Within GAM, hexagonal TmCuGe [P6₃mc] (+2.4% uniaxial deformation along [112̄0]) is found to have a density of states within about 0.2 eV of the Fermi energy of 5.549 states/eV per atom, a degree of spin polarisation around EF of -89.33 % and a maximum spin magnetic moment on a single atom of 1.246 μ_B.
La6Co2Pt [P-31m] was studied in LDA, where its mean atomic volume equals 29.3 A^3/atom.
triclinic InAs₇O₁₂ [P1] was studied in r2SCAN+D3(BJ), where its mean atomic volume equals 14.7 A^3/atom.
rhombohedral KRhF₆ [R3̄] (ε_biax = -2% in the (101̄0) plane) was studied in PET-OMat-S (machine-learned potential), where its mean atomic volume equals 15.6 A^3/atom.
Within PET-OMAD-S (machine-learned potential), triclinic Sr₁₀N₄SeS₃ [P1] (ε_biax = -2% in the (010) plane) is found to have a strain energy per atom of 6.349 meV atom⁻¹ and an average in-plane normal stress (+ tensile, − compressive) of -2.139 GPa.
triclinic C₇H₅Br₂NO₂ [P1̄] (-1.5% uniaxial deformation along [001]) was studied in SG4, where its calculated VBM–CBM gap equals 2.67 eV.
tetragonal ScCoC [P4₂/mmc] (spin-polarized, FM) was studied in WC (remark: doubtful), where its net spin moment equals 0.09 μ_B/atom.
Within PBEsol, tetragonal Ir₃Al [I4/mcm] (ε_biax = +2% in the (001) plane) is found to have a density of states within about 0.2 eV of the Fermi energy of 0.828 states/eV per atom, a strain energy per atom of 13.34 meV atom⁻¹ and an average in-plane normal stress (+ tensile, − compressive) of 7.230 GPa.
LiMgSeH [R-3m] was studied in HSE06, where its calculated minimum direct energy gap equals 4.548 eV and its harmonic average of the effective mass of holes over crystal directions equals 0.722 m₀.
Experimentally, AgInO2 (R-3m) has a volume of 14.63 Å³/atom (diffraction). delafossite AgInO₂ [R3̄m] was studied in SevenNet-l3i5 (machine-learned potential), where its mean atomic volume equals 15.5 A^3/atom.
Within PET-MAD-S 1.6 (machine-learned potential), tetragonal Ca₃Sn₂O₇ [I4/mmm] is found to have a mean atomic volume of 13.4 A^3/atom.
V9Cr4 [R-3m] was studied in PET-OMat-S (machine-learned potential), where its elastic tensor component C44 equals 41.40 GPa, its Voigt-Reuss-Hill Poisson ratio ν_VRH equals 0.373, its longitudinal sound speed in the polycrystalline material equals 6.127 km/s, its aggregate shear-wave velocity VS equals 2.754 km/s and its Debye temperature ΘD from the average sound velocity equals 390.9 K.
Within PBEsol, rhombohedral In₂Ga₅P₆Sb [R3m] (ε_biax = +2.25% in the (0001) plane) is found to have a mean atomic volume of 23.5 A^3/atom.
Within PBEsol, tetragonal Fe₅Ga₂Ge [I4/mmm] is found to have a net spin moment of 0.46 μ_B/atom.
orthorhombic Ca₃NiN₃ [Cmcm] was studied in SevenNet-l3i5 (machine-learned potential), where its mean atomic volume equals 15.4 A^3/atom.
monoclinic Hf₂Ti₂Si₃ [C2/m] was studied in MACE-MPA-0 (machine-learned potential) (remark: without LO-TO splitting), where its highest phonon wavenumber at q = 0 (without LO–TO splitting) equals 297 cm-1.
Within PBEsol, rhombohedral ZnGd₃O [R3̄m] is found to have a mean atomic volume of 20.9 A^3/atom.
Experimentally, LiBr (Fm-3m) has a density of 3.468 g/cm³ (rock salt, 300 K, X-ray density) and a = 5.49 Å (NaCl structure, x-ray diffraction). Within PBEsol, rock-salt LiBr [Fm-3m] is found to have a calculated density of 3.643 g/cm3, an average nearest-neighbor distance of 2.705 Å, an a-axis lattice constant of 5.410 Å and a min. NN distance for Li of 2.705 Å.
Within SCAN, tetragonal YTiTaO₆ [P4₂nm] is found to have a calculated VBM–CBM gap of 2.60 eV.
MoCo5 [Cmmm] (-1.5% biaxial strain in the (100) plane) was studied in PBEsol, where its density of states within about 0.2 eV of the Fermi energy equals 1.320 states/eV per atom, its degree of spin polarisation around EF equals -20.57 %, its maximum spin magnetic moment on a single atom equals 1.025 μ_B, its strain energy per atom equals 5.713 meV atom⁻¹ and its average in-plane normal stress (+ tensile, − compressive) equals -5.655 GPa.
Within PBEsol, CrPd2Ag [P4/mmm] is found to have a mean atomic volume of 14.8 A^3/atom.
trigonal GaAl₅P₅As [P3m1] (ε_biax = -2.4% in the (0001) plane) was studied in MS2, where its electron effective mass equals 0.33 m₀.
In experiments on MnGe (P213), the ordered moment is 1.81 μB (B20, for Mn, neutron powder diffraction). Within LDA, cubic MnGe [P2₁3] is found to have a density of states within about 0.2 eV of the Fermi energy of 0.864 states/eV per atom, a degree of spin polarisation around EF of 8.44 % and a maximum spin magnetic moment on a single atom of 1.743 μ_B.
rhombohedral HgPbSTe [R3m] was studied in PBEsol, where its mean atomic volume equals 33.6 A^3/atom.
cubic CoNi₃S₄ [P4̄3m] was studied in PBEsol+DMFT, where its calculated VBM–CBM gap equals 0.00 eV.
orthorhombic Mn₂Pd₄SiGe [Amm2] (AFM, alternating (100) planes) was studied in MS-B86bl, where its calculated VBM–CBM gap equals 0.00 eV.
orthorhombic ZrV₂C [Cmcm] (cell parameters taken from TaV₂C) was studied in r²SCAN, where its calculated VBM–CBM gap equals 0.00 eV.
Within PBEsol, tetragonal Rb₂MoOCl₅ [I4mm] (ε_biax = +2% in the (110) plane) is found to have a net spin moment of 0.11 μ_B/atom.
Within SG4, monoclinic Be₂ZnHg₅S₈ [C2] is found to have a mean atomic volume of 21.1 A^3/atom.
Within PET-OMat-S (machine-learned potential), Sr2TaNO3 [Immm] (+3% biaxial strain in the (001) plane, other dimensions held) is found to have a strain energy per atom of 25.67 meV atom⁻¹ and an average in-plane normal stress (+ tensile, − compressive) of 8.395 GPa.
tetragonal BeCN₂ [I4̄2d] (ε_biax = +0.75% in the (001) plane) was studied in mBEEF, where its mean atomic volume equals 9.7 A^3/atom.
tetragonal BaMn₂Pb₂ [I4/mmm] was studied in PBEsol, where its density of states within about 0.2 eV of the Fermi energy equals 0.412 states/eV per atom and its maximum spin magnetic moment on a single atom equals 3.754 μ_B.